DFT results

| compound | symmetry | system | theory | remark | result | measured |
|---|---|---|---|---|---|---|
| Cr1 Ru2(10-10) | P6_3/mmc, #194 | thickness t = 3.6 Å | PBEsol | - | mean NN distance 2.262 Å; vertical distance between the film's topmost and bottommost nuclei 2.281 Å; shortest nearest-neighbor distance 2.086 Å | - |
| K2 Pd1 Te2(100) | Immm, #71 | thickness t = 10.0 Å | HSE06 | - | work function φ 3.47 eV | - |
| La1 P1 S1 | Pnma, #62 | Ge_P defect, on 1 of 8 sublattice sites | r²SCAN | - | cell length a 5.763 Å; lattice parameter b 5.657 Å; c-axis lattice parameter 17.33 Å; average bond length at the dopant site (2 nearest neighbors) 2.363 Å; change in average atomic volume 0.765 % | - |
| Al1 F1 H5 Lu1 | I4mm, #107 | - | PBEsol | - | me* 0.71 mₑ | - |
| N3 W1 Y1(001) | Cmcm, #63 | thickness t = 9.0 Å | HSE06 | - | conduction band minimum below the vacuum level 4.59 eV | - |
| Ag1 Pt3 | P-6m2, #187 | V_Pt (q = 0) defect (next to 3 Ag and 9 Pt), Pt-rich limit, 36-atom supercell | r²SCAN | doubtful | E_form 1.36 eV | - |
| Ti2AgAu3 | Imma | - | PET-OMat-S (machine-learned potential) | doubtful: the cell and its end members may not have kept one structure | ΔH_mix relative to TiAg2 (P4/nmm) and TiAu2 (P4/nmm) -46.17 meV atom⁻¹ | - |
| In4 S1 Se2 Te1 | Pm, #6 | - | r²SCAN+D3(BJ) | - | direction-averaged hole mass mh (harmonic mean) 0.253 mₑ; G_Hill 13.54 GPa; E_VRH 34.27 GPa; Poisson's ratio from the Hill-averaged bulk and shear moduli 0.265 | - |
| Ga2 Pd1 Ru1 | - | (110) thin film, ~9 Å thick, outermost Ga replaced by In | HSE06 | - | theoretical bandgap energy 0.00 eV | - |
| Hg1 K2 Te2 | Ibam, #72 | Sb_Te defect, on 1 of 12 sublattice sites | r²SCAN | - | total spin magnetic moment of the cell 1 μB; maximum site-projected spin moment 0.404 μB | - |
| BaO2 | Cmce | S substituting for O (site 1 of 2), 1 in 16 | SevenNet-l3i5 (machine-learned potential) | - | substitutional energy 0.66 eV | - |
| FeSi-type RuSi | - | Co_Ru defect, on 1 of 16 sublattice sites | HSE06 | - | theoretical largest eigenvalue gap in the neighborhood of the Fermi level 0.349 eV; theoretical energy gap between occupied and unoccupied states 0.000 eV; total spin magnetic moment of the cell 1 μB; maximum site-projected spin moment 1.520 μB | undoped RuSi (P213): band gap = 0.31 eV (activated resistivity) |
| La6RhP2S3 | C2/m | neutral P vacancy, 36-atom cell | HISS | - | density of states within about 0.4 eV of the Fermi energy 0.438 states/eV per atom | - |
| hexagonal CrSi2(0001) | - | thickness t = 10.5 Å | HSE06 | - | conduction band minimum below the vacuum level 3.89 eV | - |
| Al1 Cr5 | Cmmm, #65 | - | SevenNet-l3i5 (machine-learned potential) | - | average volume per atom 12.2 Å³ per atom | - |
| Cu2 Hf2 Pd1 | P4/mbm, #127 | Cd_Pd defect, on 1 of 6 sublattice sites | OFR2 | - | density of states within about 0.4 eV of the Fermi energy 0.763 states/eV per atom | - |
| TaTi2O6 | P42/mnm | (001) surface, 17.9 Å film | r²SCAN | - | maximum site-projected spin moment 0.487 μB | - |
| Ag1 Pt1 Ru2 | Cm, #8 | - | PBEsol | - | density of states within about 0.4 eV of the Fermi energy 0.868 states/eV per atom | - |
| ordered GaP0.25Sb0.75 | R3m, #160 | In_Ga defect (site 1 of 4), on 1 of 16 sublattice sites | r²SCAN | - | cell length a 4.244 Å; c-axis lattice parameter 41.58 Å; average bond length at the dopant site (4 nearest neighbors) 2.682 Å; change in average atomic volume 1.462 % | - |
| O9 Te4 | R-3, #148 | Ir_Te defect (6-fold site), on 1 of 16 sublattice sites | r²SCAN+rVV10 | doubtful | maximum site-projected spin moment 1.214 μB | - |
| RbFeMo2O8 | P-3 | (10-10) surface, 14.8 Å film | HSEsol | not the ground state | magnetic moment per atom 0.42 μ_B/atom | - |
| Ag3 F12 Sb1 | P-1, #2 | O_F defect (site 2 of 6), on 1 of 24 sublattice sites | r²SCAN+rVV10 | - | total spin magnetic moment of the cell 1 μB; maximum site-projected spin moment 0.996 μB | - |
| Cd1 Te1(110) | Pbca, #61 | thickness t = 9.0 Å | r²SCAN | - | conduction band minimum below the vacuum level 4.13 eV | Cd1 Te1 (F-43m): electron affinity = 4.28 eV (p-type) |
| In1 La1 Pd1 Pt1(11-20) | P-6m2, #187 | thickness t = 9.2 Å | r²SCAN+SOC | - | density of states within about 0.2 eV of the Fermi energy 0.600 states/eV per atom | - |